Calculated properties

According to SevenNet-l3i5 (machine-learned potential), Zn2WGeO6 (R3) (remark: without LO-TO splitting) has a highest optical phonon frequency at Γ of 817 cm⁻¹.

At the PET-OMat-S (machine-learned potential) level, TiTaNb2Rh4 intermetallic (Amm2) (remark: without LO-TO splitting) shows a highest optical phonon frequency at Γ of 249 cm⁻¹.

According to PBEsol, B3NP2 (Imm2) (+3% equibiaxial strain in (100), other strain components zero) (remark: without LO-TO splitting) has a highest optical phonon frequency at Γ of 879 cm⁻¹.

At the PBEsol level, hexagonal WSi2 (-2% isotropic strain within the (11-20) plane) (remark: without LO-TO splitting) shows a highest optical phonon frequency at Γ of 451 cm⁻¹. When WSi2 (I4/mmm) is measured, the highest zone-centre phonon is 450 cm⁻¹ (film, Raman scattering).